As measured, GaVCo2 (Fm-3m) has a volume of 12.08 Å³/atom (diffraction). When cubic GaVCo2 (Fm-3m, #225) is calculated with HSE06, the V/N is 12.4 Å³/atom.

Experimentally, SnO (P4/nmm) has a volume of 18.13 Å³/atom (296 K, diffraction). We ran r²SCAN on alpha-SnO (P4/nmm) and found that its V/N is 17.9 Å³/atom.

Experiment gives TeCl4 (C2/c) a volume of 29.59 Å³/atom (173 K, diffraction). We ran revTPSS on monoclinic TeCl4 (tellurium(IV) chloride) (C2/c, #15) (remark: it relaxed far from the starting structure) and found that its V/N is 45.9 Å³/atom.

When V4KO10 (Cmcm) is measured, the volume is 13.26 Å³/atom (diffraction). When orthorhombic V4KO10 (Cmcm, #63) is calculated with PBE, the V/N is 14.1 Å³/atom.

When HoCoO3 (Pnma) is measured, the volume is 10.27 Å³/atom (diffraction). When HoCoO3 (Pnma) is calculated with B3LYP, the V/N is 10.4 Å³/atom.

Experimentally, Ca2Fe2O5 (Pnma) has a volume of 12.38 Å³/atom (diffraction). We ran LDA on brownmillerite dicalcium ferrite and found that its V/N is 11.2 Å³/atom.

When tetragonal Au2LaGe2 (I4/mmm, #139) is calculated with B3LYP, the V/N is 22.2 Å³/atom.

Experiment gives BaB6 (Pm-3m) a volume of 11.11 Å³/atom (diffraction). We ran rVV10 on cubic BaB6 (barium boride) (Pm-3m, #221) and found that its V/N is 11.2 Å³/atom.

When ZnIn2Te4 (I-4) is calculated with r2SCAN+D3, the V/N is 33.5 Å³/atom.

Measurements on Na3WO4Cl (P4/nmm) find a volume of 16.83 Å³/atom (293 K, diffraction). We ran PBE on Na3WO4Cl (P4/nmm) and found that its V/N is 17.4 Å³/atom.

We ran SCAN on 1T-CrTe2 (P-3m1) and found that its V/N is 26.3 Å³/atom.

When Cs4PbBr6 (R-3c) is measured, the volume is 42.84 Å³/atom (diffraction). When zero-dimensional perovskite Cs4PbBr6 (R-3c) is calculated with r2SCAN+D4, the V/N is 43.0 Å³/atom.

When CsVO3 (Pbcm) is measured, the volume is 19.11 Å³/atom (diffraction). When orthorhombic CsVO3 (cesium vanadium trioxide) (Pbcm, #57) is calculated with B3LYP (remark: it relaxed far from the starting structure), the V/N is 23.7 Å³/atom.

In experiments on In2Li2GeS6 (Cc), the volume is 22.29 Å³/atom (296 K, diffraction). When monoclinic In2Li2GeS6 (Cc, #9) is calculated with r2SCANh, the V/N is 22.9 Å³/atom.

When perovskite potassium trifluoronickelate (Pm-3m, #221) is calculated with r2SCAN+rVV10, the V/N is 12.6 Å³/atom.

When V5O9 (P-1) is measured, the volume is 9.99 Å³/atom (diffraction). When Magnéli phase V5O9 is calculated with PBE+U, the V/N is 10.5 Å³/atom.

When CaC2-type LuC2 (I4/mmm) is calculated with vdW-DF-cx, the V/N is 12.4 Å³/atom.

Experiment gives CsGdHgSe3 (Cmcm) a volume of 30.58 Å³/atom (153 K, diffraction). We ran BLYP on CsGdHgSe3 (Cmcm) and found that its V/N is 36.1 Å³/atom.

In the lab, LuVO4 (I41/amd) shows a volume of 12.80 Å³/atom (298 K, diffraction). We ran PBE on zircon-type LuVO4 (I41/amd) and found that its V/N is 13.2 Å³/atom.

As measured, HgCl2 (Pnma) has a volume of 27.37 Å³/atom (diffraction). When orthorhombic HgCl2 (corrosive sublimate) (Pnma, #62) is calculated with revPBE (remark: it relaxed far from the starting structure), the V/N is 53.5 Å³/atom.

We ran PBEsol, at 300 K with vibrations, on the crystal relaxed again in that on filled skutterudite Ru4LaSb12 and found that its V/N is 23.6 Å³/atom.

As measured, SmAlO3 (Pnma) has a volume of 10.46 Å³/atom (diffraction). When orthorhombic samarium monoaluminate is calculated with PBE+D3, the V/N is 10.5 Å³/atom.

Measurements on Ru2CeSi2 (I4/mmm) find a volume of 17.15 Å³/atom (diffraction). When tetragonal Ru2CeSi2 (I4/mmm, #139) is calculated with r2SCAN+D4, the V/N is 17.0 Å³/atom.

In the lab, NiTiSb (F-43m) shows a volume of 16.87 Å³/atom (diffraction). When half-Heusler NiTiSb is calculated with RPBE, the V/N is 18.0 Å³/atom.